Task: estimate the GGA-PBEsol result for the scandium indium nitride Sc$_5$InN$_6$ [C2/m, No. 12].
Answer: volume 11.4 Å³ per atom

Task: estimate the LAK result for L11 NiCu.
Answer: density of states within about 0.2 eV of the Fermi level 0.785 states/eV per atom and mean Fermi velocity 3.760 10⁵ m/s

Task: estimate the rSCAN result for CoAgNi intermetallic [P3m1, No. 156] (remark: doubtful).
Answer: net magnetic moment 0.00 μB per atom

Q: What does HSE06@PBE give for alpha-GeTe [R3m, No. 160] (+1.5% (0001) biaxial strain)?
A: The calculated smallest direct gap is 1.044 eV.

Task: estimate the rVV10 result for ScGe$_2$GaTe$_5$ [P3m1, No. 156] (-1% (0001) biaxial strain).
Answer: volume 29.3 Å³ per atom

Q: What does GGA-PBE give for the silver manganese oxide Ag$_6$MnO$_4$ [P6$_3$mc, No. 186]?
A: The calculated band gap is 0.00 eV.

Task: estimate the PET-MAD-S 1.6 (machine-learned potential) result for SbTiNbO$_6$ [P-1, No. 2] (-1% (001) biaxial strain).
Answer: volume 12.1 Å³ per atom

Task: estimate the LDA result for La$_3$Pb intermetallic [Pm-3m, No. 221].
Answer: bulk modulus 48 GPa

Task: estimate the PET-OMat-S (machine-learned potential) result for Au$_2$CuSn intermetallic [P-6m2, No. 187] (remark: doubtful: it relaxed to a cell whose proportions differ from the given one's by over 8%).
Answer: formation energy 0.01 eV per atom

Q: What does GGA-PBE give for alpha-quartz SiO$_2$ [P3$_2$21, No. 154] (uniaxial strain ε = +1% along [0001])?
A: The calculated band gap is 5.65 eV.
Measurements on unstrained SiO2 (quartz, P3121) find a band gap of 9.0 eV (approximate).

Task: estimate the rigid-ion Morse (force field) result for SrAl2TiO6 [I-42m] (remark: doubtful: it relaxed to a cell whose proportions differ from the given one's by over 8%).
Answer: volume 10.5 Å³ per atom

Task: estimate the GGA-PBE result for Ni$_3$IrGe$_2$Si$_2$ [I4mm, No. 107] (uniaxial strain ε = -2% along [110]).
Answer: calculated band gap 0.00 eV

Task: estimate the GGA-PBE result for HfTiO4 [Pc] (+1% biaxial strain in the (001) plane, other dimensions held).
Answer: mean electron effective mass 2.27 electron masses

Task: estimate the GGA-PBE result for A-type Y2O3 [P-3m1].
Answer: lattice constant a 3.670 Å, lattice constant c 5.898 Å, density 5.451 g/cm³ and mean distance to the nearest neighbour 2.280 Å
Experimentally, Y2O3 (cubic, Ia-3) has a density of 5.03 g/cm³ (theoretical density).

Task: estimate the r2SCAN+rVV10 result for the gold aluminum telluride AuAlTe$_2$ [P-3m1, No. 164].
Answer: volume 24.3 Å³ per atom

Task: estimate the MACE-MPA-0 (machine-learned potential) result for the barium yttrium niobium oxide Ba$_2$YNbO$_6$ [Fm-3m, No. 225].
Answer: volume 15.7 Å³ per atom
In the lab, it shows a volume of 14.99 Å³/atom (diffraction).